[r²SCAN+rVV10] Ni₂TlS₂ in I4/mmm, no. 139, (101) slab, 10.7-Å-thick slab (remark: doubtful: it includes the strain energy of another functional's geometry): surface formation energy = 0.62 J m-2
[HSE06@PBE] Al₃As₂Sb in Imm2, no. 44: calculated Eg^dir = 1.812 eV
[PBE] Si3CGe2 in I-4m2 (remark: doubtful: it includes the strain energy of another functional's geometry): enthalpy of formation = 0.39 eV atom⁻¹
[PBEsol] Pt2Mo-type VNi₂ in Immm, no. 71: cell parameter a = 2.497 Å, unit-cell edge length b = 3.518 Å, c = 7.505 Å, ρ = 8.478 g/cm^3, average distance from each atom to its closest neighbor = 2.487 Å, shortest nearest-neighbor distance = 2.484 Å [measured: a = 2.559, b = 3.549, c = 7.641 Å (diffraction, on the paper's own axes)]
[PBEsol+D3] C in Fd-3m: calculated band gap Eg = 4.13 eV [measured: band gap 5.5 eV (diamond, bulk)]
[PBEsol] B1 TiC, (001) slab, 8.6-Å-thick slab: vacuum work function = 4.51 eV [measured: work function 3.8 eV ((001) face, experiment quoted from Oshima et al.)]
[r²SCAN+D4] InGa3SeS3 in P3m1, I substituting for Se, 1 in 4: largest local magnetic moment (spin contribution) = 0.087 Bohr magnetons
[PBEsol] Bi₃SbSeTe₅ in Cm, no. 8, (010) slab, 8.6-Å-thick slab: average distance from each atom to its closest neighbor = 2.814 Å, z_max − z_min of the slab's atomic positions = 8.649 Å, shortest nearest-neighbor distance = 2.555 Å
[MACE-MPA-0 (machine-learned potential)] SnGeO₄ in Pmmm, no. 47: VRH shear modulus G = 98.16 GPa, Young's modulus (Voigt–Reuss–Hill average) = 250.9 GPa, Hill-averaged Poisson ratio = 0.278, isotropic aggregate VP = 7.126 km/s, polycrystalline shear wave velocity = 3.951 km/s, Debye temperature from elastic constants = 585.0 K
[r²SCAN+rVV10] hexagonal CdTe, (10-10) slab, 16.2-Å-thick slab: calculated Eg^dir = 1.449 eV [measured: CdTe (P63mc): band gap 1.47 eV (film, UV-Vis absorption)]
[PBEsol] theta-TaN in P-6m2, (11-20) surface, 10.2 Å film: average distance from each atom to its closest neighbor = 2.156 Å, z_max − z_min of the slab's atomic positions = 8.603 Å, shortest nearest-neighbor distance = 2.050 Å
[PBE] NbWCN in P3m1: cell parameter a = 2.940 Å, c = 5.761 Å, ρ = 11.65 g/cm^3, average distance from each atom to its closest neighbor = 2.202 Å, shortest nearest-neighbor distance = 2.173 Å
[PBEsol] tetragonal WSi₂, (101) slab, 11.9-Å-thick slab: average distance from each atom to its closest neighbor = 2.561 Å, z_max − z_min of the slab's atomic positions = 10.69 Å, shortest nearest-neighbor distance = 2.533 Å
[PET-OMat-S+D3(BJ) (machine-learned potential)] MgCd2Se3 in P63mc: average volume per atom = 27.7 A^3/atom
[r2SCAN] TiTaAg₃Al₃ in Pmm2, no. 25, neutral Ta on the Ag site (next to 4 Ag, 6 Al, 2 Ta and 2 Ti), supercell of 32 atoms: density of states N(E) averaged over approximately EF ± 0.4 eV = 0.614 states/eV per atom
[PBEsol] ZrWC₂ in P-6m2, no. 187, Hf at the Zr position, dopant: Hf, 25%: cell parameter a = 3.034 Å, c = 5.773 Å, ⟨dNN⟩ (dopant site, 6-fold coordination) = 2.343 Å, change in cell volume per atom = -0.411 %
[r2SCAN] SnSi3 in P21/m, Ga substituting for Sn, 1 in 8: cell parameter a = 6.666 Å, unit-cell edge length b = 3.901 Å, c = 7.034 Å, ⟨dNN⟩ (dopant site, 4-fold coordination) = 2.475 Å, change in cell volume per atom = -1.556 %
[LDA] GeBi2Te4 in R-3m, sheet, 1 layer: calculated Eg^dir = 1.120 eV [measured: bulk GeBi2Te4 (R-3m): band gap 0.18 eV]
[optB86b-vdW] Si4C3Ge in Amm2: density of states N(E) averaged over approximately EF ± 0.4 eV = 0.107 states/eV per atom
[PET-OMAD-S (machine-learned potential)] AlInP₂ in Cm, no. 8: energy of mixing ΔE_mix (reference states: InP and AlP, both in space group P63mc) = 1.787 meV/atom
[B3LYP] rutile MnF₂ in P4₂/mnm, no. 136, neutral Mn monovacancy, supercell of 24 atoms (remark: doubtful: the moment doesn't fit the electron count, so bands are partly filled on this k-mesh): calculated largest eigenvalue gap in the neighborhood of the Fermi level = 1.604 eV, calculated HOMO-LUMO energy gap ΔEHL = 0.000 eV, net μ_spin per cell = 3.753 Bohr magnetons, largest local magnetic moment (spin contribution) = 4.610 Bohr magnetons [measured: undoped MnF2 (rutile, P42/mnm): band gap 9.0 eV]
[LDA] Ni₆Al₅In₄ in R3, no. 146 (remark: doubtful: it includes the strain energy of another functional's geometry): energy of mixing ΔE_mix (reference states: Ni₂In₃ and Ni₂Al₃, both in space group P-3m1) = 38.20 meV/atom
[PBEsol] FeCo₄Ni₃ in P-4m2, no. 115: cell parameter a = 3.497 Å, c = 6.847 Å
[PBE] MoWSi4 in Cmmm: enthalpy of formation = -0.42 eV atom⁻¹
[r2SCAN] SnPb₂Mg₃Se₆ in C2/m, no. 12: average volume per atom = 24.7 A^3/atom
[PBE0@PBE] phenacite-type Ge₃N₄, (0001) slab, 4.6-Å-thick slab: calculated band gap Eg = 2.18 eV
[LDA] Cd2SnO4 in Pbam, neutral Cd-on-Sn antisite, 28-atom cell (remark: doubtful: a missing or small moment may come from starting with too little spin, or none): net μ_spin per cell = 0.000 Bohr magnetons, largest local magnetic moment (spin contribution) = 0.000 Bohr magnetons
[LDA] ScGa₂N₃ in P3m1, no. 156, neutral Li in an interstitial position, supercell of 48 atoms: largest atomic shift in the host crystal = 0.109 Å
[PBEsol] HfPdBi in I4mm, no. 107: density of states N(E) averaged over approximately EF ± 0.2 eV = 0.482 states/eV per atom, average Fermi velocity = 5.306 10⁵ m/s
[LDA] Sc2Ge2Se5 in P-3m1: VRH shear modulus G = 25.58 GPa, Young's modulus (Voigt–Reuss–Hill average) = 64.61 GPa, elastic tensor component C11 = 109.7 GPa, elastic tensor component C12 = 28.79 GPa, elastic tensor component C13 = 21.50 GPa, elastic tensor component C33 = 62.65 GPa
[PW91] wurtzite SnC, (10-10) slab, film thickness: 6.1 Å, termination: H: IP = 4.61 eV
[PBEsol] Li8SnO6 in R-3, Pb substituting for Li (3-fold site), 12.5% Pb (remark: doubtful: the moment doesn't fit the electron count, so bands are partly filled on this k-mesh): net μ_spin per cell = 0.664 Bohr magnetons, largest local magnetic moment (spin contribution) = 0.094 Bohr magnetons